Simulation summary

Formula  Symmetry  Case  expt.  Theory  Remark  Result
5L MoS2 (AbA BcB AbA BaB AbA)  -  stacking notation starts at the bottom, capitals mark anions  -  LDA  not checked against measurements  vacuum-aligned VBM (upper-side vacuum) -5.396 eV; E_CBM − E_vac (top side) -4.610 eV
Pca2₁ HfO2 with 12.5% B on cation sites, compensated by vacancies on 3.12% of O sites  -  0 GPa, Hf28B4O62 quasirandom supercell, single configuration  -  r2SCAN+rVV10  -  mass density ρ 9.484 g/cm3; effective phonon frequency of the polar modes 312 cm-1
Ti2Ni2In  P42/mnm  -  a = 6.943, c = 6.232 Å (powder, X-ray diffraction)  r2SCAN  -  lattice parameter along the a axis 6.888 Å; lattice parameter c 6.209 Å
PH2 adsorbed on Ni-terminated δ-Ni2Si(100) (axes b < a < c)  -  -  -  RPBE//rev-vdW-DF2  the same calculation in rev-vdW-DF2 missed its lab check  formation energy relative to PH3(g) and H2(g) -1.17 eV
the reaction Rh(CH2CHCH2)3(g) + 3/2 H2(g) → Rh(s) + 3 CH3CHCH2(g)  -  -  -  ωB97M-V with measured sublimation enthalpies  this method missed its lab check  ΔH_rxn(298 K) -2.56 eV
H2S adsorbed on a β-Si3N4(10-10) surface terminated with 4.5 NH2 nm⁻² and 4.5 NH nm⁻²  -  molecular adsorption, coverage 0.76 nm⁻²  -  r2SCAN+rVV10  -  length of the shortest S-H···N H-bond, measured from the adsorbate H atom to the acceptor 1.99 Å; largest change in S-H bond length on adsorption 0.029 Å
monoclinic HfO2  P21/c  C on O's site next to W on Hf's site, charge -1, at a 4-fold site of O, C1 symmetry, local vibrational mode: the only one, mainly a stretch of W-C  -  RPBE at r2SCAN's lattice  its lab check passed, but had no case like this  harm. freq. 959 cm-1
periclase (MgO)  -  O-site P, spin-polarized, total moment 2 μB at charge state +1 and 1 μB at charge state 0  -  r2SCAN  this method missed its lab check  (+1/0) level relative to the valence band maximum 1.49 eV; (+1/0) level's depth below the conduction band minimum 4.20 eV
adsorbate-free Ru(0001)  -  O atom (bonded to S, and to Ru of the surface; one of 2 alike) of intact adsorbed SO2, at a coverage of 0.99/nm²  -  RPBE ΔSCF on r2SCAN+rVV10 geometries  -  Fermi-referenced O 1s XPS binding energy calibrated to a single measured peak 530.27 eV
the gas-phase reaction La(NHMe)3 → LaH(NHMe)2 + HN=CH2  -  -  -  ωB97M-V//PBE0-D3(BJ)  not checked against measurements  reaction enthalpy change, ΔH_rxn (298 K) 199.3 kJ mol⁻¹; ΔG (298 K, 1 bar) 151 kJ mol⁻¹; ΔG (500 K, 1 bar) 117 kJ mol⁻¹; ΔG (700 K, 1 bar) 82 kJ mol⁻¹
MoSi2(10-11) surface reaction CH3* → CH2* + H* (hexagonal crystal structure, Si-terminated slab)  -  -  -  harmonic transition-state theory on rev-vdW-DF2  this method missed its lab check on barriers  log10 of the rate constant of the forward reaction in s⁻¹ at 200 °C 4.4; log10 of the rate constant of the forward reaction in s⁻¹ at 300 °C 5.8; log10 of the rate constant of the forward reaction in s⁻¹ at 400 °C 6.8; log10 of the reverse rate constant in s⁻¹ at 300 °C, per site at unit coverages 5.5
unsupported 8-cation-layer ZrO2 (112) slab cleaved from the tetragonal P42/nmc phase  -  5 adsorbed H2O per face per 37 Å² surface unit cell, indices based on a 3.6 × 3.6 × 5.2 Å unit cell  -  LDA on r2SCAN+rVV10 geometries  the same calculation in r2SCAN+rVV10 missed its lab check; it may have no barrier to the lower form; only metastable  γ_surf (mean of both faces, relative to the crystal and free H2O at 0 K) -1.4 J/m^2; energy of adsorption on the initially bare film, per H2O (negative when energetically favoured) -1.471 eV
a regular Hf-O bond near the interface of orthorhombic Hf0.5Zr0.5O2(100) on amorphous SiO2  -  0.2 Å into the orthorhombic Hf0.5Zr0.5O2 from interface 1, total charge 0, reaction: among the atoms of Hf-O + H2O, a step that breaks Hf-O, O-Si and O-H and forms O-H  -  r2SCAN + transition-state theory with a kT/h prefactor  one path at one site in one model; a more direct path may be much lower; not checked against measurements  base-10 logarithm of the zero-point-corrected forward rate in s⁻¹ at 125 °C 2.5; base-10 logarithm of the zero-point-corrected forward rate in s⁻¹ at 400 °C 7.0; log10 of the ZPE-corrected reverse rate constant in s⁻¹ at 125 °C 5.2; log10 of the ZPE-corrected reverse rate constant in s⁻¹ at 400 °C 8.6
5-layer stack of H-MoTe2 in AbA CaC AbA CaC AbA stacking  -  stacking notation starts at the bottom, capitals mark anions  -  HSE06 on r2SCAN+rVV10 geometries  not checked against measurements  atom-averaged electrostatic potential of layer 2 minus that of layer 1 (counting from the bottom) 57.1 mV; atom-averaged electrostatic potential of layer 3 minus that of layer 2 (counting from the bottom) -48.5 mV; atom-averaged electrostatic potential of layer 4 minus that of layer 3 (counting from the bottom) 48.5 mV; atom-averaged electrostatic potential of layer 5 minus that of layer 4 (counting from the bottom) -57.1 mV
amorphous InGaZnO4  -  O atom (neighbours Ga at 1.89 Å (which has 4 O), Ga at 1.91 Å (4 O), Zn at 2.08 Å (4 O), Zn at 2.14 Å (4 O); 2.8 Å from the defect) at an O vacancy (charge 0; the missing O was bonded to 2 Ga and 1 Zn; nearest metals Ga at 1.3 Å, Zn at 1.9 Å, Ga at 2.5 Å, Ga at 3.1 Å and Zn at 3.4 Å), 1 eV broadening, energy scale calibrated to ZnO's measured peak  -  r2SCAN with a full core hole  not checked against measurements; a learned potential made the glass  X-ray absorption cross-section σ at O K-edge peak 1 of 2 1.37 Mb; maximum cross-section σ_max of O K-edge absorption peak 2 of 2 0.45 Mb
the gas-phase reaction Ti(SiMe3)Cl3 → TiCl3 + SiMe3  -  -  -  r2SCAN-D4//PBE0-D3(BJ)  not checked against measurements  reaction enthalpy for bond cleavage at 298 K 183.6 kJ mol⁻¹